Simulation summary

- TiNbSe in P4/nmm: r²SCAN+D3(BJ) lattice constant a 3.345 Å, lattice constant c 9.806 Å, density 6.652 g/cm³, mean distance to the nearest neighbour 2.643 Å, mean spacing of the layers 9.806 Å
- WMoSeTe₃ in P3m1, Sb_W center (next to 6 Se), Sb doping level: 12.5%: r²SCAN+rVV10 lattice constant a 3.527 Å, lattice constant c 27.67 Å, mean distance from the doped site to its 6 nearest neighbours 2.719 Å, change in volume per atom 2.165 %
- Mg₂MnIr₅B₂ in P4/mbm, Cu_Ir center (4-fold site), 1 of 20 replaced: DFT (r2SCAN) (remark: not the ground state) lattice constant a 9.400 Å, lattice constant c 2.928 Å, mean distance from the doped site to its 4 nearest neighbours 2.260 Å, change in volume per atom -0.038 %
- Y₂Pd₆Sb₃ in P31m, Ge_Sb center, 1 of 9 replaced: DFT (r2SCAN) lattice constant a 7.625 Å, lattice constant c 4.436 Å, mean distance from the doped site to its 5 nearest neighbours 2.461 Å, change in volume per atom -1.300 %
- Zn₂InSb₂ in P-3m1: DFT (r2SCAN) lattice constant a 4.363 Å, lattice constant c 7.587 Å, density 6.492 g/cm³, mean distance to the nearest neighbour 2.814 Å, shortest distance between two atoms 2.730 Å
- NbMo2Ir in Ama2: DFT (r2SCAN) lattice constant a 5.020 Å, lattice constant b 7.139 Å, lattice constant c 7.089 Å, density 12.47 g/cm³, mean distance to the nearest neighbour 2.579 Å, mean distance from Ir to its 12 nearest neighbours 2.811 Å
- ThRh4B4 (thorium rhodium boride) in No. 137, Ba atom occupying a Th lattice site, substituted fraction x = 1/4: DFT-PBEsol lattice constant a 5.349 Å, lattice constant c 7.498 Å, mean distance from the doped site to its 24 nearest neighbours 3.128 Å, change in volume per atom 0.707 %
- hexagonal tungsten monocarbide: DFT (r2SCAN) lattice constant a 2.912 Å, lattice constant c 2.836 Å [observed: a = 2.91, c = 2.84 Å (hexagonal)]
- W₂CoNi₂Si₄ in Imm2: DFT (r2SCAN) lattice constant a 3.705 Å, lattice constant b 5.580 Å, lattice constant c 12.13 Å, density 8.688 g/cm³, mean distance to the nearest neighbour 2.337 Å, mean distance from W to its 9 nearest neighbours 2.593 Å
- Mg4IrRhSn2 in P-6m2: DFT (r2SCAN) lattice constant a 4.535 Å, lattice constant c 8.616 Å
- Ta₃Ru₄Al in P4/mmm, Ge_Al center, 1 of 4 replaced: DFT (r2SCAN) lattice constant a 3.064 Å, lattice constant c 12.95 Å, mean distance from the doped site to its 8 nearest neighbours 2.624 Å, change in volume per atom 0.056 %
- InAl₄PAs₄ in Imm2: DFT (r2SCAN) lattice constant a 4.043 Å, lattice constant b 4.043 Å, lattice constant c 28.62 Å
- VGa₃ in I4/mmm: DFT (r2SCAN) lattice constant a 3.698 Å, lattice constant c 8.412 Å
- TiMo₃Si₂C₆ in P3m1: DFT (r2SCAN) lattice constant a 3.157 Å, lattice constant c 16.66 Å
- Hf2Co2In, (100) film, about 7 Å thick (on the ordered crystal's own axes): DFT-PBEsol lattice constant a 3.206 Å, lattice constant b 7.093 Å, mean distance to the nearest neighbour 2.553 Å, height between the outermost atoms 5.580 Å
- monoclinic copper germanium sulphide in Cc: DFT (r2SCAN) lattice constant a 6.420 Å, lattice constant b 11.21 Å, lattice constant c 6.442 Å, density 4.485 g/cm³, mean distance to the nearest neighbour 2.246 Å, β of the conventional cell 109.0 ° [observed: a = 6.439, b = 11.316, c = 6.416 Å (powder XRD, on the paper's own axes), density 4.36 g/cm³]
- Ga₄N₂PAs in Pmm2, O_N center, O doping level: 12.5%: DFT (r2SCAN) lattice constant a 3.577 Å, lattice constant b 7.272 Å, lattice constant c 4.978 Å, mean distance from the doped site to its 4 nearest neighbours 2.305 Å, change in volume per atom 1.593 %
- Hf2GaN in P63/mmc: DFT (r2SCAN) lattice constant a 3.205 Å, lattice constant c 13.83 Å, density 11.90 g/cm³, mean distance to the nearest neighbour 2.398 Å, shortest distance between two atoms 2.240 Å
- Cd₃HgZn₄S₈ in Pm: DFT (r2SCAN) lattice constant a 6.916 Å, lattice constant b 3.967 Å, lattice constant c 13.28 Å
- aluminium tetraoxycarbide in Cmc2₁, P_Al center (site 1 of 3), P doping level: 12.5%: hybrid DFT (HSE06) lattice constant a 6.005 Å, lattice constant b 7.517 Å, lattice constant c 9.310 Å, mean distance from the doped site to its 4 nearest neighbours 1.973 Å, change in volume per atom -6.535 %
- Hf₄FeP in P4/mcc, As_P center, 1 of 4 replaced: DFT (r2SCAN) lattice constant a 6.262 Å, lattice constant c 5.566 Å, mean distance from the doped site to its 10 nearest neighbours 2.807 Å, change in volume per atom 1.008 %
- CaCoF₅ in C2/c: DFT (r2SCAN) (remark: not the ground state) lattice constant a 8.966 Å, lattice constant b 6.479 Å, lattice constant c 7.567 Å
- Sr₃Ga₂Sn₃ in P2₁/m, Ge_Sn center (9-fold site), 1 of 12 replaced: DFT (r2SCAN) lattice constant a 4.706 Å, lattice constant b 16.00 Å, lattice constant c 6.566 Å, mean distance from the doped site to its 2 nearest neighbours 2.698 Å, change in volume per atom -1.090 %
- Ta₂RuCN₂ in Pm: DFT (r2SCAN) lattice constant a 5.042 Å, lattice constant b 2.925 Å, lattice constant c 5.269 Å, density 12.08 g/cm³, mean distance to the nearest neighbour 2.025 Å, mean distance from Ru to its 6 nearest neighbours 2.222 Å